Simulation summary

orthorhombic LiAl2SbTe2 (space group Cmc21) | HSE | calculated direct band gap: 2.16 eV | calculated SOC-corrected band gap: 1.99 eV
monoclinic SnV11S16 (space group P2/m) | HSE | calculated direct band gap: 0.61 eV
monoclinic In7GaO12 (space group C2/c) | HSE | calculated direct band gap: 2.69 eV
triclinic In2Ga3AlAs6 (space group P1) | HSE | calculated direct band gap: 1.26 eV | calculated SOC-corrected band gap: 1.15 eV
rhombohedral Ba2YBiO6 (space group R-3) | HSE | calculated direct band gap: 3.99 eV | calculated SOC-corrected band gap: 4.03 eV | density ρ: 7.07 g/cm3 | energy above the convex hull of competing phases: -80 meV atom⁻¹
monoclinic Tl4In3AlS8 (space group Cc) | HSE | calculated direct band gap: 2.58 eV
monoclinic In2ThI6 (space group P21/c) | HSE | calculated direct band gap: 3.03 eV | calculated SOC-corrected band gap: 2.83 eV
monoclinic GeSi2N4 (space group P21/m) | r²SCAN | calculated direct band gap: 4.37 eV
FeNbO4 (space group I41md) | r2SCAN+U | calculated direct band gap: 2.51 eV [measured: FeNbO4 (alloy, Pbcn): band gap 2.08 eV (photoelectrochemical spectral response)]
monoclinic HgAl2SiO6 (space group P21/c) | r²SCAN | calculated direct band gap: 2.50 eV
cubic TlBaBiTeO6 (space group F-43m) | HSE | calculated direct band gap: 2.74 eV | calculated SOC-corrected band gap: 2.22 eV
tetragonal MgGeP2 (space group I-42d) | r²SCAN | calculated direct band gap: 1.73 eV [measured: MgGeP2 (sphalerite, F-43m): band gap 2.0 eV]
cubic Bi3ScS6 (space group Ia-3) | HSE | calculated direct band gap: 2.60 eV
monoclinic LiCu4Cd6Ga5S16 (space group P2) | HSE | calculated direct band gap: 1.33 eV | calculated SOC-corrected band gap: 1.33 eV
triclinic K8Na2In2OS7 (space group P1) | HSE | calculated direct band gap: 3.43 eV | calculated SOC-corrected band gap: 3.42 eV
orthorhombic LaNdO3 (space group Pna21) | PBE0 (remark: 4f levels left out) | calculated direct band gap: 6.16 eV | calculated SOC-corrected band gap: 6.14 eV